{"compound": "ordered SnS0.5Se1.5", "space_group": "P2/m", "method": "HSE06", "calculated maximum gap around the Fermi energy [eV]": 1.327, "calculated energy gap between occupied and unoccupied states [eV]": 1.327}
{"compound": "InGa2AlO6", "space_group": "R3", "system": "neutral aluminum on the gallium site (AlGa) (site 1 of 2), 40-atom supercell", "method": "HSE06@PBE", "calculated maximum gap around the Fermi energy [eV]": 4.361, "calculated energy gap between occupied and unoccupied states [eV]": 4.361}
{"compound": "H2CdO2", "space_group": "P-3m1", "system": "neutral vacant hydrogen site (VH), 30-atom supercell", "method": "HSE06", "remark": "doubtful", "calculated maximum gap around the Fermi energy [eV]": 2.162, "lab value": "H2CdO2 (P-3m1): band gap 4.45 eV (nanostructure, 40 nm, optical absorption)"}
{"compound": "Mg2Sn3O8", "space_group": "P63mc", "system": "Li substituting for Mg (6-fold site), 1 in 4", "method": "PBE", "calculated maximum gap around the Fermi energy [eV]": 1.929, "calculated energy gap between occupied and unoccupied states [eV]": 0.000}
{"compound": "tetracalcium trialuminate", "space_group": "I-43m", "system": "nitrogen substituting for oxygen (NO) (3-fold site), 7.69% N substitution", "method": "PBEsol", "calculated maximum gap around the Fermi energy [eV]": 2.169, "calculated energy gap between occupied and unoccupied states [eV]": 1.132}
{"compound": "HfSn3S8", "space_group": "R-3m", "system": "bismuth substituting for sulfur (BiS) (next to 3 Sn), 1 in every 32 substituted", "method": "HSE06", "calculated maximum gap around the Fermi energy [eV]": 0.410, "calculated energy gap between occupied and unoccupied states [eV]": 0.000, "max. atomic spin moment m_s [μ_B]": 0.084}
{"compound": "InGaO3", "space_group": "R32", "method": "PBEsol+D3(BJ)", "calculated maximum gap around the Fermi energy [eV]": 1.607, "calculated energy gap between occupied and unoccupied states [eV]": 1.607, "lab value": "InGaO3 (β-Ga2O3 type, C2/m): band gap 3.3 eV (approximate)"}
{"compound": "MgZnGe4O10", "space_group": "Amm2", "system": "neutral zinc on the germanium site (ZnGe) (site 2 of 2), 48-atom supercell", "method": "PBE", "calculated maximum gap around the Fermi energy [eV]": 1.661, "calculated energy gap between occupied and unoccupied states [eV]": 0.000}
{"compound": "magnesium tin nitride", "space_group": "R3m", "system": "carbon substituting for nitrogen (CN) (next to 3 Mg and 1 Sn), 1 in every 14 substituted", "method": "HSE06", "remark": "doubtful: the moment doesn't fit the electron count, so bands are partly filled on this k-mesh", "calculated maximum gap around the Fermi energy [eV]": 0.679, "calculated energy gap between occupied and unoccupied states [eV]": 0.000, "total spin magnetic moment of the cell [μ_B]": 1.25, "max. atomic spin moment m_s [μ_B]": 0.478, "lab value": "undoped MgSnN2 (alloy, Fm-3m): band gap 2.3 eV"}
{"compound": "ordered Mg0.5Cd0.5Te", "space_group": "R3m", "system": "biaxial ε_∥ = +0.75% in (0001) ∥ {111}_cubic", "method": "HSE06", "calculated maximum gap around the Fermi energy [eV]": 2.149, "calculated energy gap between occupied and unoccupied states [eV]": 2.149}
{"compound": "MgZn3Cl8", "space_group": "P1", "system": "S substituting for Cl (site 4 of 8), 1 in 16", "method": "HSE06@PBE", "calculated maximum gap around the Fermi energy [eV]": 2.884, "calculated energy gap between occupied and unoccupied states [eV]": 2.320, "total spin magnetic moment of the cell [μ_B]": 1, "max. atomic spin moment m_s [μ_B]": 0.460}
{"compound": "Li2TaNbO6", "space_group": "R3", "system": "neutral vacant lithium site (VLi) (site 1 of 2), 40-atom supercell", "method": "AM05", "calculated maximum gap around the Fermi energy [eV]": 3.241, "calculated energy gap between occupied and unoccupied states [eV]": 0.000}
{"compound": "ordered GaSe0.25S0.75", "space_group": "P3m1", "system": "at a (0001) biaxial strain of -2.4%", "method": "r2SCAN0", "calculated maximum gap around the Fermi energy [eV]": 3.286, "calculated energy gap between occupied and unoccupied states [eV]": 3.286}
{"compound": "ordered W0.5Mo0.5S2", "system": "vanadium substituting for molybdenum in a sheet, 25% V-doped, at an in-plane biaxial strain of +2%", "method": "HSE06", "remark": "doubtful", "calculated maximum gap around the Fermi energy [eV]": 0.668, "total spin magnetic moment of the cell [μ_B]": 1, "max. atomic spin moment m_s [μ_B]": 0.781}
{"compound": "Cs4LiFeBr8", "space_group": "P4/mmm", "method": "PBE0", "remark": "doubtful", "calculated maximum gap around the Fermi energy [eV]": 1.148}
{"compound": "MnNiTi2O6", "space_group": "R3", "system": "neutral Mn vacancy, 40-atom cell", "method": "PBE", "remark": "doubtful", "calculated maximum gap around the Fermi energy [eV]": 0.208}
{"compound": "In5P4As", "space_group": "R3m", "method": "revPBE+D3(BJ)", "calculated maximum gap around the Fermi energy [eV]": 0.496, "calculated energy gap between occupied and unoccupied states [eV]": 0.496}
{"compound": "W2S3Se", "space_group": "Cm", "system": "As substituting for S (site 3 of 3), 1 in 18", "method": "rev-vdW-DF2", "calculated maximum gap around the Fermi energy [eV]": 0.850, "calculated energy gap between occupied and unoccupied states [eV]": 0.000}
{"compound": "willemite-II silicon nitride", "space_group": "I-43d", "system": "neutral hydrogen interstitial (H(i)), 28-atom supercell", "method": "GFN1-xTB (tight binding)", "calculated maximum gap around the Fermi energy [eV]": 4.195, "calculated energy gap between occupied and unoccupied states [eV]": 0.000, "lab value": "undoped Si3N4 (amorphous): band gap 5.0 eV (298 K)"}
{"compound": "BiSbTe3", "system": "2D sheet", "method": "PBEsol", "calculated maximum gap around the Fermi energy [eV]": 0.716, "calculated energy gap between occupied and unoccupied states [eV]": 0.716}
{"compound": "cubic calcium fluoride", "method": "PBE0@PBE", "calculated maximum gap around the Fermi energy [eV]": 10.28, "calculated energy gap between occupied and unoccupied states [eV]": 10.28, "lab value": "band gap 12.0 eV (298 K)"}
{"compound": "Mg4AsCl5", "space_group": "P31m", "system": "tellurium substituting for chlorine (TeCl) (site 2 of 2), 1 in every 15 substituted", "method": "PBE+D3(BJ)", "calculated maximum gap around the Fermi energy [eV]": 1.737, "calculated energy gap between occupied and unoccupied states [eV]": 0.570}
{"compound": "Bi3SbSe2Te4", "space_group": "Cm", "method": "HSE06@PBE", "calculated maximum gap around the Fermi energy [eV]": 0.869, "calculated energy gap between occupied and unoccupied states [eV]": 0.869}
{"compound": "lithium sulfide", "space_group": "Immm", "system": "at a (110) biaxial strain of +3.6%", "method": "WC", "calculated maximum gap around the Fermi energy [eV]": 3.122, "calculated energy gap between occupied and unoccupied states [eV]": 3.122}
{"compound": "MgCd2Se3", "space_group": "P21", "method": "HSE06", "calculated maximum gap around the Fermi energy [eV]": 2.197, "calculated energy gap between occupied and unoccupied states [eV]": 2.197}
{"compound": "Mo2SeTe3", "space_group": "P3m1", "method": "rVV10", "calculated maximum gap around the Fermi energy [eV]": 0.509, "calculated energy gap between occupied and unoccupied states [eV]": 0.509}
{"compound": "AlBN2", "space_group": "R3m", "method": "PBEsol", "calculated maximum gap around the Fermi energy [eV]": 2.851, "calculated energy gap between occupied and unoccupied states [eV]": 2.851}
{"compound": "cubic diamond (carbon)", "method": "HSE06@PBE", "calculated maximum gap around the Fermi energy [eV]": 5.242, "calculated energy gap between occupied and unoccupied states [eV]": 5.242, "lab value": "band gap 5.4 eV (diamond, 298 K)"}
{"compound": "CaH4CdO4", "system": "neutral vacant hydrogen site (VH) (site 1 of 2) in a sheet, 20-atom supercell", "method": "PBE", "calculated maximum gap around the Fermi energy [eV]": 2.393, "calculated energy gap between occupied and unoccupied states [eV]": 0.318}
{"compound": "ordered In0.5Al0.5N", "space_group": "P3m1", "system": "oxygen substituting for nitrogen (ON) (next to 3 Al and 1 In), 1 in every 18 substituted", "method": "PBEsol", "calculated maximum gap around the Fermi energy [eV]": 0.637, "calculated energy gap between occupied and unoccupied states [eV]": 0.000, "lab value": "In0.5Al0.5N (alloy, wurtzite, P63mc): optical gap 2.56 eV (film, sputtered on sapphire, degenerate n-type 10^20-10^21 cm-3, Burstein-Moss shifted)"}
{"compound": "Li6ZnO4", "space_group": "P42/nmc", "method": "HSE06@PBE", "calculated maximum gap around the Fermi energy [eV]": 5.303, "calculated energy gap between occupied and unoccupied states [eV]": 5.303}
{"compound": "Na3BiO4", "space_group": "Cmmm", "system": "N substituting for O (6-fold site), under -0.8% of biaxial strain in the (001) plane (on the ordered crystal's own axes), 6.25% N", "method": "HSE06@PBE", "calculated maximum gap around the Fermi energy [eV]": 2.018, "calculated energy gap between occupied and unoccupied states [eV]": 2.018, "total spin magnetic moment of the cell [μ_B]": 1, "max. atomic spin moment m_s [μ_B]": 0.281, "lab value": "undoped Na3BiO4 (monoclinic, P2/c): band gap 2.61 eV (powder)"}